Relaxed structures from a DFT study of interstitial Ru in ZrSiO4 (I41/amd)

They can include metastable forms and reference structures, such as a clean host or a free molecule. Learned potentials proposed many of the starting structures, and made any amorphous part.

A periodic cell (O64RuSi16Zr16, charge +1, net moment 1 μB), relaxed in HSE06 with forces of up to 0.11 eV/Å left:
97
Lattice="6.6226 -6.6226 5.988 6.6226 6.6226 5.988 -6.6226 -6.6226 5.988" pbc="T T T"
O -1.235 -1.731 2.667
O 1.21 -1.559 2.656
Si -0.028 -1.643 3.742
Zr 3.344 1.662 3.774
O 3.312 -0.446 4.136
O 3.3 -2.88 4.159
O 0.045 -2.869 4.795
O -0.043 -0.424 4.807
Zr 0.026 -4.967 5.212
Si 3.3 -1.653 5.23
O 4.488 -4.954 5.623
O -2.068 -4.869 5.576
O 2.095 1.632 5.642
O 2.082 -4.989 5.652
O 4.522 1.645 5.656
O -4.538 -5.039 5.849
O 4.519 -1.657 6.302
O 2.086 -1.648 6.306
Si 3.294 -4.981 6.732
Si -3.158 -4.891 6.737
Zr -0.007 -1.656 6.732
Zr 6.613 -1.657 6.729
Si 3.3 1.638 6.728
Zr 6.53 4.877 6.682
O -0.022 -6.184 7.145
O -0.012 -3.753 7.15
O 6.548 -3.749 7.132
O 6.628 0.418 7.141
O 6.627 2.838 7.137
O 6.249 -6.182 7.187
Ru -4.99 -6.452 7.412
O -2.98 -6.188 7.759
O 3.31 -6.197 7.806
O 3.298 -3.762 7.795
O 3.307 0.426 7.811
O 3.291 2.85 7.808
O -3.234 -3.743 7.851
Zr -3.236 -8.366 8.248
Zr 3.291 -8.293 8.234
Si -0.004 -4.971 8.224
Zr 3.304 -1.678 8.219
Si 6.624 1.628 8.216
Si 6.505 -4.905 8.255
O 1.223 -8.277 8.65
O 5.396 -1.661 8.648
O -1.226 -1.643 8.642
O -1.193 -8.322 8.656
O 1.211 -1.666 8.654
O 7.826 -1.676 8.65
O -1.203 -4.966 9.327
O 1.212 -4.981 9.3
O 7.788 -4.922 9.295
O 5.403 1.638 9.275
O 7.837 1.643 9.295
O 5.354 -4.902 9.369
Si 0.02 -8.299 9.732
Zr 3.283 -4.986 9.736
Si -0.013 -1.66 9.718
Si 6.61 -1.661 9.728
Zr 3.329 1.633 9.685
Zr 9.922 1.635 9.725
O 3.311 -7.09 10.146
O 3.319 -2.891 10.113
O 3.253 -9.533 10.159
O 9.905 -2.885 10.153
O 9.917 -0.451 10.151
O 3.305 -0.444 10.178
O 0.016 -9.516 10.803
O 0.002 -7.079 10.799
O -0.049 -2.893 10.78
O 6.617 -2.868 10.817
O -0.023 -0.456 10.815
O 6.606 -0.437 10.796
Zr -0.071 -11.589 11.213
Si 3.299 -8.305 11.224
Zr 0.003 -4.993 11.211
Si 3.317 -1.701 11.209
Si 9.891 -1.669 11.221
Zr 6.604 -4.958 11.256
O 2.089 -4.983 11.645
O 4.52 -4.981 11.668
O 2.091 -8.299 12.312
O 4.524 -8.309 12.289
O 2.081 -1.802 12.263
O 4.525 -1.715 12.296
O 8.686 -1.654 12.3
O 11.098 -1.699 12.299
Si 3.301 -4.994 12.725
Zr 6.619 -1.66 12.719
O 6.639 -6.189 13.156
O 6.647 -3.762 13.16
O 3.297 -6.205 13.801
O 3.307 -3.791 13.818
Zr 3.303 -8.271 14.223
Si 6.641 -4.978 14.236
O 5.409 -4.975 15.3
O 7.84 -4.99 15.343

A periodic cell (O64RuSi16Zr16), relaxed in HSE06 with forces of up to 0.13 eV/Å left:
97
Lattice="6.6226 -6.6226 5.988 6.6226 6.6226 5.988 -6.6226 -6.6226 5.988" pbc="T T T"
O 1.186 -1.514 2.622
O -1.253 -1.717 2.673
Si -0.036 -1.614 3.729
Zr 3.302 1.671 3.798
O 3.268 -2.869 4.141
O 3.287 -0.442 4.139
O 0.048 -2.852 4.776
O -0.008 -0.414 4.814
Zr 0.021 -4.953 5.212
Si 3.295 -1.653 5.225
O -2.08 -4.889 5.604
O 4.462 -4.918 5.596
O 2.071 -4.983 5.657
O 2.113 1.605 5.71
O 4.535 1.634 5.662
O -4.542 -5.03 5.819
O 2.092 -1.655 6.312
O 4.518 -1.667 6.291
Zr 6.526 4.898 6.64
Si 3.296 -4.982 6.724
Zr 6.611 -1.7 6.739
Zr -0.004 -1.646 6.715
Si -3.193 -4.893 6.751
Si 3.335 1.624 6.756
O 6.16 -6.217 7.049
O -0.024 -6.178 7.149
O -0.006 -3.751 7.142
O 6.616 2.83 7.131
O 6.58 -3.766 7.157
O 6.634 0.403 7.15
Ru -5.103 -6.437 7.328
O -3.082 -6.178 7.786
O 3.304 -6.205 7.79
O 3.322 -3.772 7.798
O -3.245 -3.73 7.848
O 3.347 0.413 7.838
O 3.312 2.842 7.829
Zr -3.271 -8.353 8.231
Zr 3.289 -8.301 8.23
Si 0.008 -4.964 8.23
Zr 3.31 -1.688 8.219
Si 6.62 1.625 8.213
Si 6.745 -4.969 8.28
O -1.227 -1.666 8.609
O 1.218 -1.698 8.638
O 5.396 -1.648 8.646
O -1.214 -8.312 8.667
O 1.211 -8.286 8.656
O 7.827 -1.68 8.679
O -1.201 -4.971 9.319
O 1.237 -4.983 9.292
O 5.462 -5.011 9.326
O 5.405 1.641 9.287
O 7.839 1.656 9.287
O 7.818 -4.6 9.528
Si 0.006 -8.31 9.74
Zr 3.364 -5 9.707
Si -0.017 -1.691 9.686
Si 6.597 -1.644 9.741
Zr 3.318 1.621 9.707
Zr 9.925 1.643 9.717
O 3.304 -7.095 10.138
O 3.37 -2.904 10.103
O 3.245 -9.539 10.167
O 9.945 -2.871 10.154
O 3.282 -0.465 10.189
O 9.912 -0.442 10.152
O -0.038 -0.478 10.749
O 0.001 -9.527 10.81
O 0.003 -7.09 10.805
O -0.053 -2.912 10.756
O 6.61 -0.403 10.79
O 6.513 -2.807 10.874
Si 3.293 -8.306 11.222
Zr 0.018 -5.004 11.205
Si 3.316 -1.727 11.215
Si 9.884 -1.663 11.222
Zr -0.087 -11.627 11.252
Zr 6.63 -4.918 11.257
O 2.103 -4.989 11.632
O 4.527 -4.979 11.644
O 2.092 -8.298 12.318
O 4.526 -8.304 12.273
O 2.098 -1.902 12.266
O 4.51 -1.668 12.317
O 8.669 -1.664 12.291
O 11.076 -1.71 12.306
Si 3.312 -4.993 12.71
Zr 6.601 -1.645 12.733
O 6.638 -6.198 13.169
O 6.641 -3.755 13.178
O 3.306 -6.205 13.789
O 3.333 -3.795 13.812
Zr 3.3 -8.272 14.226
Si 6.643 -4.984 14.244
O 5.407 -4.981 15.3
O 7.85 -5.002 15.335

A periodic cell (O64RuSi16Zr16, charge -1, net moment 1 μB), relaxed in HSE06 with forces of up to 0.18 eV/Å left:
97
Lattice="6.6226 -6.6226 5.988 6.6226 6.6226 5.988 -6.6226 -6.6226 5.988" pbc="T T T"
O -1.21 -1.656 2.641
O 1.202 -1.859 2.695
Si -0.021 -1.709 3.746
Zr 3.335 1.611 3.692
O 3.338 -2.91 4.201
O 3.31 -0.477 4.212
O -0.064 -2.9 4.846
O 0.012 -0.463 4.785
Zr -0.073 -4.99 5.256
Si 3.308 -1.692 5.271
O -2.172 -5.011 5.635
O 4.494 -4.963 5.633
O 4.515 1.625 5.649
O 2.056 -4.981 5.665
O 2.067 1.617 5.666
O 2.078 -1.699 6.326
O 4.522 -1.667 6.343
Si -3.488 -4.956 6.668
Si 3.29 -4.968 6.721
Zr -0.017 -1.675 6.732
Zr 6.619 -1.665 6.728
Si 3.293 1.63 6.717
Zr 6.581 4.894 6.718
O 6.343 -6.166 7.15
O 6.574 -3.731 7.141
O 6.57 2.821 7.139
O -0.002 -6.198 7.172
O -0.034 -3.768 7.16
O 6.621 0.409 7.163
Ru -4.849 -6.465 7.571
O 3.301 -6.185 7.799
O 3.299 -3.755 7.804
O -3.284 -3.748 7.795
O 3.306 0.417 7.796
O 3.302 2.861 7.781
O -2.857 -6.207 7.92
Zr 3.324 -8.268 8.212
Si -0.005 -4.976 8.24
Si 6.575 -4.913 8.242
Zr 3.302 -1.656 8.245
Si 6.614 1.626 8.237
Zr -3.242 -8.339 8.297
O -1.16 -8.324 8.648
O 1.202 -1.677 8.649
O 7.825 -1.679 8.65
O 1.249 -8.3 8.663
O -1.225 -1.655 8.657
O 5.395 -1.656 8.666
O 1.226 -4.974 9.298
O 5.371 -4.942 9.325
O 5.4 1.637 9.309
O 7.825 1.645 9.31
O -1.172 -4.926 9.362
O 7.766 -4.834 9.38
Si 0.032 -8.295 9.732
Zr 3.297 -4.96 9.728
Si -0.007 -1.664 9.729
Si 6.614 -1.663 9.734
Zr 9.916 1.621 9.74
Zr 3.296 1.705 9.704
O 3.434 -9.415 10.061
O 3.317 -2.87 10.136
O 9.927 -2.9 10.139
O 9.911 -0.467 10.145
O 3.298 -7.025 10.156
O 3.262 -0.434 10.163
O -0.04 -9.499 10.803
O 0.011 -7.071 10.799
O -0.02 -2.885 10.799
O 6.598 -2.864 10.826
O 0.018 -0.455 10.813
O 6.617 -0.443 10.805
Zr 0.029 -11.592 11.212
Si 3.322 -8.266 11.203
Zr -0.012 -4.981 11.226
Zr 6.604 -4.973 11.232
Si 3.312 -1.661 11.225
Si 9.907 -1.688 11.21
O 2.119 -11.119 11.381
O 4.506 -4.982 11.649
O 2.077 -4.958 11.658
O 2.091 -8.297 12.265
O 4.523 -8.268 12.296
O 2.08 -1.781 12.282
O 4.529 -1.684 12.294
O 8.695 -1.674 12.289
O 11.121 -1.685 12.284
Si 3.298 -4.998 12.731
Zr 6.611 -1.67 12.723
O 6.575 -6.212 13.121
O 6.6 -3.774 13.139
O 3.283 -6.226 13.789
O 3.335 -3.809 13.829
Zr 3.302 -8.326 14.209
Si 6.589 -5.002 14.202
O 7.82 -5.03 15.238
O 5.398 -5.003 15.302

A periodic cell (O64RuSi16Zr16, charge -2), relaxed in HSE06 with forces of up to 0.22 eV/Å left:
97
Lattice="6.6226 -6.6226 5.988 6.6226 6.6226 5.988 -6.6226 -6.6226 5.988" pbc="T T T"
Ru 1.644 0.161 1.49
O -1.21 -1.65 2.636
O 1.212 -1.83 2.677
Si -0.013 -1.674 3.73
Zr 3.229 1.603 3.667
O 3.33 -2.908 4.187
O 3.281 -0.484 4.189
O -0.058 -2.876 4.828
O 0.046 -0.445 4.788
Zr -0.076 -4.971 5.255
Si 3.306 -1.691 5.259
O -2.191 -5.026 5.648
O 4.489 -4.954 5.618
O 4.52 1.603 5.644
O 2.058 -4.974 5.671
O 2.073 1.564 5.714
O 2.087 -1.706 6.326
O 4.521 -1.667 6.331
Si -3.542 -4.953 6.658
Si 3.304 -4.971 6.717
Zr -0.013 -1.66 6.716
Zr 6.618 -1.706 6.737
Si 3.319 1.609 6.726
Zr 6.561 4.904 6.679
O 6.284 -6.218 7.066
O 6.564 2.813 7.129
O -0.01 -6.192 7.17
O -0.039 -3.764 7.154
O 6.598 -3.75 7.178
O 6.632 0.393 7.17
O 3.305 -6.191 7.792
O -3.306 -3.751 7.786
O 3.334 -3.764 7.808
O 3.343 0.404 7.814
O 3.316 2.851 7.781
O -2.995 -6.218 7.895
Zr 3.325 -8.277 8.208
Si -0.009 -4.971 8.245
Zr 3.307 -1.66 8.244
Si 6.622 1.622 8.23
Zr -3.265 -8.342 8.282
Si 6.836 -4.952 8.305
O -1.226 -1.668 8.63
O 1.207 -1.707 8.635
O -1.18 -8.317 8.663
O 1.241 -8.313 8.674
O 7.823 -1.678 8.681
O 5.394 -1.645 8.665
O -1.195 -4.954 9.342
O 1.236 -4.973 9.29
O 5.485 -5.024 9.314
O 5.41 1.642 9.312
O 7.836 1.662 9.302
O 7.78 -4.425 9.59
Si 0.022 -8.319 9.746
Zr 3.37 -4.972 9.707
Si -0.011 -1.692 9.703
Zr 9.939 1.622 9.735
Zr 3.302 1.705 9.705
Si 6.597 -1.646 9.752
O 3.458 -9.407 10.047
O 3.353 -2.876 10.133
O 9.967 -2.896 10.13
O 9.903 -0.466 10.146
O 3.294 -7.027 10.15
O 3.248 -0.445 10.173
O -0.05 -9.52 10.82
O 0.013 -7.089 10.803
O -0.037 -2.909 10.774
O 0.014 -0.485 10.772
O 6.624 -0.404 10.799
O 6.46 -2.785 10.903
Si 3.32 -8.268 11.198
Zr -0.019 -5.002 11.214
Zr 6.616 -4.918 11.246
Si 3.307 -1.674 11.23
Si 9.895 -1.696 11.203
Zr 0.069 -11.642 11.297
O 2.138 -11.046 11.36
O 2.081 -4.96 11.648
O 4.508 -4.981 11.638
O 2.094 -8.3 12.268
O 4.524 -8.268 12.284
O 2.084 -1.832 12.286
O 8.676 -1.69 12.276
O 11.096 -1.694 12.286
O 4.505 -1.65 12.325
Si 3.296 -5.001 12.72
Zr 6.592 -1.655 12.743
O 6.576 -6.22 13.136
O 6.603 -3.772 13.168
O 3.285 -6.23 13.78
O 3.354 -3.809 13.82
Zr 3.299 -8.329 14.21
Si 6.599 -5.014 14.224
O 7.846 -5.059 15.236
O 5.397 -5.021 15.303

A periodic cell (O64RuSi16Zr16, charge -3, net moment 1 μB), relaxed in HSE06 with forces of up to 0.23 eV/Å left:
97
Lattice="6.6226 -6.6226 5.988 6.6226 6.6226 5.988 -6.6226 -6.6226 5.988" pbc="T T T"
Ru 1.647 0.178 1.491
O 1.187 -1.914 2.717
O -1.229 -1.646 2.661
Zr 3.221 1.601 3.64
Si -0.024 -1.694 3.745
O 3.327 -2.912 4.198
O 3.276 -0.47 4.199
O 0.042 -0.454 4.796
O -0.087 -2.885 4.855
Zr -0.074 -4.975 5.262
Si 3.301 -1.686 5.252
O -2.184 -5.025 5.64
O 4.486 -4.951 5.613
O 2.052 -4.972 5.676
O 2.069 1.572 5.72
O 4.527 1.607 5.659
O 2.083 -1.703 6.323
O 4.516 -1.661 6.328
Si 3.303 -4.97 6.71
Si -3.529 -4.943 6.66
Zr -0.015 -1.662 6.723
Zr 6.619 -1.704 6.736
Si 3.318 1.611 6.725
Zr 6.58 4.905 6.708
O 6.266 -6.184 7.071
O 6.589 2.787 7.127
O -0.004 -6.185 7.17
O -0.038 -3.762 7.164
O 6.582 -3.727 7.19
O 6.636 0.38 7.178
O 3.298 -6.185 7.792
O 3.333 -3.762 7.797
O -3.289 -3.727 7.771
O 3.341 0.405 7.812
O 3.315 2.85 7.784
O -2.973 -6.183 7.892
Zr 3.329 -8.273 8.2
Zr 3.311 -1.663 8.237
Si 6.63 1.612 8.233
Zr -3.285 -8.342 8.253
Si -0.008 -4.97 8.251
Si 6.823 -4.942 8.302
O -1.221 -1.662 8.633
O 1.212 -1.703 8.638
O -1.162 -8.293 8.652
O 1.253 -8.312 8.679
O 7.823 -1.676 8.687
O 5.392 -1.636 8.666
O -1.191 -4.951 9.348
O 1.242 -4.973 9.285
O 5.478 -5.024 9.322
O 5.411 1.643 9.308
O 7.831 1.64 9.32
O 7.773 -4.427 9.591
Si 0.024 -8.309 9.743
Zr 3.37 -4.974 9.699
Si -0.007 -1.686 9.71
Zr 9.939 1.633 9.733
Zr 3.303 1.701 9.704
Si 6.594 -1.646 9.752
O 3.454 -9.411 10.051
O 3.381 -2.885 10.106
O 9.968 -2.889 10.135
O 9.9 -0.459 10.146
O 3.298 -7.028 10.15
O 3.252 -0.454 10.166
O -0.05 -9.512 10.815
O 0.018 -7.082 10.804
O -0.032 -2.912 10.763
O 0.018 -0.47 10.762
O 6.619 -0.405 10.799
O 6.463 -2.789 10.899
Si 3.324 -8.268 11.197
Zr -0.022 -4.99 11.217
Zr 6.614 -4.922 11.245
Si 3.318 -1.694 11.217
Si 9.894 -1.686 11.207
Zr 0.075 -11.645 11.324
O 2.146 -11.049 11.359
O 2.086 -4.983 11.629
O 4.506 -4.98 11.641
O 2.108 -1.916 12.244
O 2.095 -8.299 12.262
O 4.525 -8.259 12.284
O 8.665 -1.689 12.27
O 11.08 -1.671 12.297
O 4.523 -1.646 12.301
Si 3.287 -5.011 12.716
Zr 6.589 -1.651 12.748
O 6.576 -6.217 13.137
O 6.602 -3.772 13.166
O 3.281 -6.243 13.771
O 3.328 -3.837 13.823
Zr 3.297 -8.326 14.215
Si 6.599 -5.011 14.225
O 7.848 -5.051 15.23
O 5.39 -5.016 15.29

A periodic cell (O64RuSi16Zr16, charge -4), relaxed in HSE06:
97
Lattice="6.6226 -6.6226 5.988 6.6226 6.6226 5.988 -6.6226 -6.6226 5.988" pbc="T T T"
O 0.46 0.378 1.071
O -1.219 -1.794 2.704
O 1.223 -1.686 2.657
Si 0.015 -1.675 3.742
Zr 3.376 1.634 3.697
O 3.181 -2.792 4.082
O 3.336 -0.413 4.156
O 0.048 -2.884 4.836
O -0.011 -0.459 4.81
Si 3.313 -1.645 5.216
Zr 0.058 -4.995 5.256
O 4.408 -4.522 5.437
O 2.145 -5.07 5.575
O -4.481 -4.918 5.618
O 4.549 1.654 5.619
O -2.06 -4.93 5.656
O 2.14 1.645 5.652
O 4.546 -1.658 6.27
O 2.112 -1.626 6.3
Si -3.293 -4.97 6.706
Zr 0.039 -1.72 6.732
Zr 6.64 -1.719 6.741
Si 3.352 1.643 6.728
Zr 6.704 4.904 6.684
Si 3.384 -5.104 6.765
O -0.13 -6.239 7.1
O 0.221 -3.834 7.15
O 6.648 2.811 7.145
O 6.666 -3.753 7.217
O 6.593 0.365 7.193
Ru 5.04 -6.533 7.51
O 3.334 -3.705 7.747
O -3.277 -6.201 7.776
O -3.274 -3.778 7.823
O 3.377 0.405 7.779
O 3.333 2.848 7.808
O 2.109 -5.835 7.941
Zr -3.319 -8.293 8.211
Si 0.419 -5.106 8.228
Zr 3.348 -1.715 8.224
Si 6.621 1.609 8.229
Zr 3.215 -8.225 8.251
Si 6.432 -4.982 8.333
O -1.184 -1.747 8.618
O -1.27 -8.34 8.701
O 1.131 -8.334 8.652
O 1.244 -1.684 8.655
O 5.447 -1.694 8.669
O 7.882 -1.667 8.673
O -1.025 -5.097 9.257
O 7.806 -5.032 9.331
O 7.845 1.634 9.285
O 5.414 1.66 9.307
Zr 3.385 -5.016 9.589
O 1.248 -4.596 9.586
O 5.497 -4.422 9.608
Si 0.015 -1.697 9.711
Si 6.667 -1.671 9.742
Zr 3.301 1.663 9.726
Zr 9.953 1.693 9.743
Si -0.044 -8.341 9.762
O 3.353 -2.874 10.123
O 9.939 -2.889 10.149
O 3.289 -9.497 10.159
O 3.252 -7.074 10.173
O 10.024 -0.471 10.155
O 3.355 -0.444 10.159
O 0 -0.465 10.746
O 0.012 -9.536 10.843
O 0.042 -7.111 10.814
O -0.049 -2.858 10.833
O 6.612 -0.422 10.763
O 6.808 -2.792 10.906
Si 3.313 -8.295 11.233
Zr 0.044 -4.98 11.207
Zr 6.652 -4.935 11.249
Si 3.37 -1.685 11.197
Si 9.966 -1.672 11.237
Zr -0.161 -11.679 11.405
O 4.567 -5.068 11.716
O 2.082 -5.056 11.764
O 2.123 -8.307 12.336
O 4.549 -8.315 12.288
O 11.184 -1.806 12.292
O 2.167 -1.728 12.277
O 4.573 -1.699 12.284
O 8.743 -1.618 12.305
Si 3.338 -5.027 12.743
Zr 6.639 -1.647 12.732
O 6.671 -6.252 13.158
O 6.637 -3.794 13.164
O 3.346 -6.238 13.827
O 3.348 -3.777 13.795
Zr 3.338 -8.289 14.235
Si 6.659 -5.029 14.233
O 7.906 -5.013 15.244
O 5.425 -5.045 15.265

A periodic cell (O64RuSi16Zr16, charge +6), relaxed in HSE06 with forces of up to 0.15 eV/Å left:
97
Lattice="6.6226 -6.6226 5.988 6.6226 6.6226 5.988 -6.6226 -6.6226 5.988" pbc="T T T"
O -1.255 -1.658 2.703
O 1.053 -1.608 2.723
Si -0.192 -2.837 3.185
Zr 3.349 1.644 3.699
O 3.27 -2.882 4.14
O 3.285 -0.449 4.129
O -0.107 -0.317 4.695
O 0.103 -2.931 4.764
Si 3.292 -1.663 5.221
Zr 0.049 -5.009 5.315
O -4.556 -5.047 5.649
O -2.096 -4.991 5.621
O 2.096 1.598 5.646
O 4.56 1.713 5.635
O 2.127 -5 5.664
O 4.592 -4.999 5.697
O 4.52 -1.672 6.301
O 2.064 -1.612 6.29
Zr 6.629 4.88 6.447
Zr 6.656 -1.655 6.637
Si -3.32 -5.003 6.712
Si 3.345 -4.997 6.743
Zr 0.008 -1.728 6.724
Si 3.341 1.642 6.719
O 0.017 -3.771 7.128
O 6.493 0.47 7.103
O -0.008 -6.185 7.155
O 6.728 -3.729 7.189
O 6.518 -6.352 7.252
O 6.821 3.05 7.595
O -3.322 -6.219 7.8
O 3.313 -6.224 7.807
O -3.344 -3.786 7.796
O 3.315 -3.784 7.826
O 3.423 0.446 7.827
O 3.285 2.864 7.789
Zr -3.277 -8.312 8.238
Zr 3.194 -8.3 8.195
Si -0.016 -4.964 8.214
Zr 3.287 -1.682 8.203
Si 6.721 1.523 8.248
O 1.17 -8.282 8.635
O 5.5 -2.036 8.615
O -1.198 -1.721 8.594
O 1.225 -1.691 8.609
O 7.852 -1.453 8.56
O -1.232 -8.294 8.65
Si 6.492 -3.902 8.762
Ru 6.563 -6.677 8.964
O 7.7 -5.102 9.228
O 5.382 -5.03 9.242
O -1.227 -4.997 9.279
O 1.179 -5.007 9.295
O 5.536 2.093 9.285
O 7.853 1.411 9.364
Si -0.024 -8.325 9.72
Zr 3.208 -4.981 9.732
Si 0.005 -1.686 9.657
Si 6.692 -1.556 9.652
Zr 3.273 1.648 9.721
Zr 9.976 1.609 9.739
O 3.309 -9.501 10.102
O 3.31 -7.061 10.118
O 3.287 -2.9 10.139
O 9.858 -2.902 10.1
O 3.409 -0.475 10.107
O 9.982 -0.473 10.132
O 6.804 -3.101 10.283
O 0.011 -9.52 10.804
O -0.014 -7.101 10.775
O 0.007 -2.925 10.76
O 0 -0.476 10.755
O 6.5 -0.516 10.822
Zr -0.031 -5.083 11.102
Zr 0.009 -11.562 11.205
Si 3.338 -8.286 11.185
Si 3.338 -1.677 11.208
Si 9.904 -1.696 11.195
Zr 6.63 -4.931 11.473
O 4.512 -4.936 11.633
O 2.02 -4.977 11.677
O 4.588 -8.286 12.228
O 8.639 -1.69 12.239
O 2.122 -8.286 12.265
O 4.56 -1.753 12.289
O 11.132 -1.728 12.281
O 2.095 -1.637 12.286
Si 3.285 -4.969 12.719
Zr 6.587 -1.58 12.813
O 6.629 -3.738 13.147
O 6.622 -6.187 13.159
O 3.362 -6.191 13.784
O 3.24 -3.765 13.814
Zr 3.346 -8.275 14.174
Si 6.627 -4.974 14.253
O 7.846 -4.969 15.305
O 5.427 -4.941 15.32

A periodic cell (O64RuSi16Zr16, charge +6), relaxed in DD-RSH-CAM with forces of up to 0.16 eV/Å left:
97
Lattice="6.6226 -6.6226 5.988 6.6226 6.6226 5.988 -6.6226 -6.6226 5.988" pbc="T T T"
O -1.242 -1.7 2.743
O 1.051 -1.692 2.763
Ru -0.038 -0.203 3.004
Si -0.21 -2.914 3.195
Zr 3.372 1.636 3.71
O 3.269 -2.884 4.13
O 3.272 -0.463 4.119
O -0.06 -0.302 4.701
O 0.072 -2.991 4.762
Si 3.268 -1.67 5.207
Zr 0.053 -5.048 5.326
O -2.115 -5.001 5.621
O 4.552 1.702 5.636
O -4.578 -5.011 5.68
O 2.141 -4.994 5.673
O 4.593 -5.006 5.692
O 2.093 1.656 5.654
O 4.488 -1.665 6.274
O 2.044 -1.625 6.271
Zr 6.635 4.856 6.416
Si -3.324 -5.006 6.718
Si 3.36 -4.987 6.747
Zr 0.003 -1.758 6.747
Zr 6.618 -1.606 6.666
Si 3.333 1.673 6.719
O 6.573 0.526 7.033
O 0.016 -3.79 7.131
O 0.005 -6.183 7.167
O 6.553 -6.388 7.329
O 6.631 -3.661 7.266
O 6.793 3.037 7.627
O -3.307 -6.224 7.792
O 3.324 -6.211 7.807
O -3.34 -3.8 7.809
O 3.359 -3.78 7.83
O 3.353 0.482 7.82
O 3.314 2.881 7.796
Zr -3.254 -8.317 8.235
Zr 3.184 -8.291 8.207
Si 0.003 -4.967 8.219
Zr 3.306 -1.635 8.193
Si 6.719 1.5 8.243
O 7.839 -1.461 8.544
O 1.167 -8.29 8.649
O -1.201 -1.709 8.595
O 1.208 -1.687 8.603
O 5.416 -1.46 8.556
O -1.22 -8.299 8.655
Si 6.624 -4.139 8.756
O 7.778 -5.206 9.244
O 5.44 -5.145 9.267
O -1.201 -5.003 9.28
O 1.199 -5 9.287
O 5.533 2.028 9.278
O 7.838 1.398 9.366
Si 0 -1.673 9.648
Si 6.633 -1.523 9.586
Si -0.023 -8.328 9.73
Zr 3.248 -4.967 9.721
Zr 3.257 1.65 9.726
Zr 9.969 1.602 9.736
O 3.305 -9.491 10.109
O 3.315 -7.065 10.118
O 6.651 -3.119 10.074
O 3.352 -2.867 10.12
O 9.858 -2.895 10.108
O 9.969 -0.478 10.138
O 3.32 -0.445 10.142
O 0.005 -2.916 10.741
O -0.007 -9.507 10.82
O -0.014 -7.103 10.767
O 0.003 -0.482 10.763
O 6.582 -0.589 10.868
Zr -0.009 -5.091 11.082
Zr -0.002 -11.533 11.186
Si 3.334 -8.28 11.191
Si 3.335 -1.666 11.207
Si 9.907 -1.696 11.2
Zr 6.614 -4.927 11.481
O 2.054 -4.948 11.646
O 4.516 -4.932 11.644
O 4.585 -8.28 12.225
O 2.125 -8.281 12.266
O 2.099 -1.674 12.29
O 4.553 -1.727 12.29
O 8.667 -1.705 12.268
O 11.143 -1.719 12.276
Si 3.286 -4.966 12.717
Zr 6.598 -1.567 12.825
O 6.617 -3.735 13.14
O 6.62 -6.164 13.155
O 3.346 -6.183 13.778
O 3.248 -3.774 13.813
Zr 3.322 -8.274 14.171
Si 6.62 -4.963 14.25
O 5.426 -4.944 15.315
O 7.824 -4.936 15.309

A periodic cell (O64RuSi16Zr16, charge +5, net moment 3 μB), relaxed in DD-RSH-CAM with forces of up to 0.23 eV/Å left:
97
Lattice="6.6226 -6.6226 5.988 6.6226 6.6226 5.988 -6.6226 -6.6226 5.988" pbc="T T T"
O 1.214 -1.66 2.619
O -1.208 -1.65 2.72
Si 0.039 -1.672 3.766
Zr 3.131 1.457 3.846
O 3.319 -2.878 4.164
O 3.265 -0.507 4.201
O 0.074 -0.427 4.807
O 0.03 -2.849 4.887
Zr -0.002 -5.022 5.065
Si 3.284 -1.721 5.275
O 4.492 -4.981 5.63
O 2.055 -4.929 5.631
O 4.499 1.618 5.623
O -2.035 -4.957 5.662
O -4.481 -4.909 5.706
O 2.079 1.652 5.663
O 2.08 -1.685 6.338
O 4.511 -1.677 6.298
Si -3.239 -4.974 6.729
Si 3.278 -4.973 6.703
Zr 6.569 -1.692 6.688
Zr 0.036 -1.494 6.678
Si 3.317 1.666 6.736
Zr 6.457 5.065 6.9
O 0.045 -6.144 7.038
O 6.597 -3.75 7.129
O 6.666 0.454 7.13
O 6.599 2.897 7.054
O 6.644 -6.159 7.196
O -0.191 -3.615 7.636
O -3.375 -6.154 7.84
O 3.284 -6.193 7.763
O 3.268 -3.772 7.781
O -3.037 -3.695 7.847
O 3.311 0.458 7.794
O 3.303 2.882 7.794
Zr 3.258 -8.276 8.234
Si 0.09 -5.147 8.245
Si 6.607 -4.927 8.23
Zr 3.376 -1.639 8.183
Si 6.62 1.707 8.164
Zr -3.235 -8.285 8.324
O -1.395 -1.474 8.535
O 1.187 -8.26 8.598
O -1.204 -8.235 8.637
O 7.82 -1.719 8.634
O 5.437 -1.643 8.575
O 1.283 -1.524 8.726
Ru -1.487 -3.175 9
O 5.421 1.697 9.248
O 7.824 1.69 9.248
O -1.229 -5.113 9.285
O 1.221 -5.124 9.338
O 5.418 -4.976 9.307
O 7.822 -4.872 9.306
Si 0.011 -8.299 9.705
Zr 3.347 -4.974 9.665
Si 6.59 -1.675 9.691
Zr 3.306 1.686 9.696
Zr 9.937 1.69 9.737
O 3.474 -2.862 10.032
O 3.291 -9.473 10.117
O 3.295 -7.049 10.095
O 9.86 -0.451 10.089
O 3.408 -0.412 10.097
O 10.217 -2.897 10.156
Si 0.738 -1.571 10.205
O -0.185 -2.956 10.383
O 6.587 -0.464 10.75
O -0.005 -9.498 10.778
O -0.027 -7.1 10.796
O 6.55 -2.853 10.797
O -0.142 -0.436 10.871
Si 3.358 -1.665 11.088
Zr -0.016 -11.568 11.226
Si 3.319 -8.251 11.16
Zr 6.56 -4.923 11.233
Si 9.952 -1.602 11.208
Zr 0.042 -5.098 11.279
O 1.754 -1.781 11.536
O 2.091 -4.856 11.599
O 4.511 -4.912 11.631
O 2.074 -8.217 12.228
O 4.506 -8.194 12.249
O 8.699 -1.717 12.206
O 11.115 -1.612 12.33
O 4.317 -1.626 12.356
Si 3.29 -4.818 12.669
Zr 6.628 -1.681 12.67
O 6.6 -6.136 13.127
O 6.609 -3.733 13.143
O 3.254 -6.033 13.747
O 3.257 -3.642 13.764
Zr 3.093 -7.982 14.024
Si 6.61 -4.94 14.234
O 7.813 -4.99 15.318
O 5.381 -4.933 15.276
